With rVV10, we obtain for Ni2Te [Cmcm] a density of states within about 0.2 eV of the Fermi level of 1.228 states/eV per atom.

Calculations on Ta2Nb7 [C2/m] with PET-MAD-S 1.6 (machine-learned potential) yield a shear modulus (Hill average) of 16.87 GPa, a Young's modulus (Hill average) of 48.16 GPa, a Poisson's ratio (Hill average) of 0.427, a longitudinal speed of sound in a polycrystal of 3.606 km/s, a transverse speed of sound in a polycrystal of 1.283 km/s and an elastic Debye temperature of 164.9 K.

Calculations on NaMoCl6 [R-3] with r²SCAN yield a volume of 25.5 Å³ per atom.

When Mo2N (I41/amd) is measured, the volume is 11.76 Å³/atom (diffraction). Calculations on Mo2N [R-3m] with MACE-MPA-0 (machine-learned potential) yield a volume of 11.9 Å³ per atom.

Calculations on Be2Zn3CdS4Te2 [P1] with HSE yield a hole mass (harmonic mean over directions) of 0.478 m_e, a shear modulus (Hill average) of 32.74 GPa, a Young's modulus (Hill average) of 84.14 GPa, a highest zone-centre vibration of the computed cell of 549.4 cm⁻¹, a Poisson's ratio (Hill average) of 0.285 and a longitudinal speed of sound in a polycrystal of 4.865 km/s.

Calculations on stannite Cu2HgGeTe4 [I-42m] with MS2 (remark: doubtful: it includes the strain energy of another functional's geometry) yield a formation energy of -0.10 eV per atom.

With SCAN, we obtain for Ta3Nb2 [R-3m] a density of states within about 0.2 eV of the Fermi level of 1.286 states/eV per atom.

With rMS-RPBEl, we obtain for InZn2 [I4/mmm] a calculated band gap of 0.00 eV.

With GGA-PBEsol, we obtain for BeHgS2 [R3m] a mean electron effective mass of 0.14 electron masses.

Calculations on MgZnGe2P4 [I-4] (on the lattice of MgCdGe2P4) with r²SCAN (remark: without LO-TO splitting) yield a highest zone-center phonon frequency of 373 cm⁻¹.

Calculations on InGa3TiSb5 [R3m] with TASK yield a density of states within about 0.2 eV of the Fermi level of 0.208 states/eV per atom, a spin polarisation near the Fermi level of 91.56 % and a largest spin moment on one atom of 1.089 μB.

With HSE, we obtain for LaZn3Si [Fmm2] a volume of 19.1 Å³ per atom.